DFT results

When Cu3Rh4Ge2 (P-3m1) is calculated with PBEsol, the calculated energy gap is 0.00 eV. We ran vdW-DF on Ru4Ni2AlGa5 (I4mm) and found that its calculated energy gap is 0.00 eV. We ran HSE06 on Mo3S3Se2Te (P3m1) and found that its calculated energy gap is 0.00 eV. When Ni2Pt2Al (C2/m) is calculated with TASK, the calculated energy gap is 0.00 eV. When In3N2As (P3m1) is calculated with MS2, the calculated energy gap is 0.00 eV. We ran LDA on strontium orthoplumbate (Cmce) (with the lattice vectors of Sr2SnO4) and found that its calculated energy gap is 1.72 eV. Measurements on Sr2PbO4 (Pbam) find an optical gap of 1.75 eV (roughly, at room temperature, by diffuse reflectance, on a powder). When Ba2N2H (C2/c) is calculated with HSE06, the calculated energy gap is 0.00 eV. We ran r2SCAN on Ga3Al2Sb5 (I-4m2) and found that its calculated energy gap is 0.82 eV. When Al0.4Ga0.6Sb (alloy, F-43m) is measured, the band gap is 1.16 eV (300 K, cast ingot, p-type 8.6e17 to 2.8e18 cm-3, optical). We ran vdW-DF2 on YHfB4 (P6/mmm) ((1,1) superlattice) and found that its calculated energy gap is 0.00 eV. When SrCa2N2 (P-3m1) is calculated with HSE06, the calculated energy gap is 2.59 eV. When strontium scandate (Fd-3m) is calculated with BLYP, the calculated energy gap is 3.49 eV. We ran HISS on VCuNi (P-6m2) and found that its calculated energy gap is 0.00 eV. When Rb2LiAgThO4 (Cm) is calculated with HSE06, the calculated energy gap is 3.66 eV. When CsKNaP (P-3m1) is calculated with DSH, the calculated energy gap is 1.16 eV. We ran PBEsol on Al4As3Sb (R3m) (with the lattice vectors of Ga4As3Sb) and found that its calculated energy gap is 0.55 eV. When Li2SrSnTe2Se2 (Fmm2) is calculated with r2SCAN, the calculated energy gap is 1.44 eV. We ran B1WC on ditantalum pentoxide (C2/m) (pressurized to 6 GPa) and found that its calculated energy gap is 3.44 eV. As measured, Ta2O5 (phase not stated) at ambient pressure has a band gap of 3.9 eV. When K3F2Br (Immm) (uniaxially strained by +4.5% along [100], zero transverse strain) is calculated with DD-r2SCANH, the calculated energy gap is 8.35 eV. When zinc molybdenum oxide (I4_1/a) is calculated with DD-RSH-CAM, the calculated energy gap is 4.24 eV. As measured, ZnMoO4 (wolframite, P2/c) has a band gap of 3.22 eV. When silver sesquioxide (Fdd2) (+3% strain applied along the [001] axis) is calculated with r2SCAN+D4+SOC, the calculated energy gap is 0.72 eV. We ran HSE06 on Mg2CuGaSe4 (I-42m) (+0.8% strain applied along the [110] axis) and found that its calculated energy gap is 2.20 eV. When Cu2SiS3 (Imm2) is calculated with HISS+SOC, the calculated energy gap is 1.69 eV. Experimentally, Cu2SiS3 (phase not stated) has a band gap of 2.56 eV. When ZrNbSi2As2 (P4mm) (with the lattice vectors of TiNbSi2As2) is calculated with HSE06, the calculated energy gap is 0.00 eV. We ran PBEsol on Rb4AuI2Cl (P2/m) and found that its calculated energy gap is 3.39 eV. We ran WC on BaSrPd2Zn2 (P-3m1) and found that its calculated energy gap is 0.00 eV. We ran HSE06 on VIrAl2 (P4/mmm) and found that its calculated energy gap is 0.00 eV. When BaSc2HfO6 (R3) is calculated with HSE06, the calculated energy gap is 5.98 eV. We ran DSH on VO4 (C2/c) and found that its calculated energy gap is 3.02 eV. We ran HSE06 on PtPbF6 (R-3) and found that its calculated energy gap is 4.28 eV. We ran DSH on P2O3 (Fdd2) and found that its calculated energy gap is 7.40 eV. When Ca2SrTi2O7 (I4/mmm) (with the lattice vectors of Ca2SrHf2O7) is calculated with Hartree-Fock, the calculated energy gap is 11.81 eV. When Mg2HfTaN4 (P2/m) is calculated with r2SCAN, the calculated energy gap is 0.00 eV.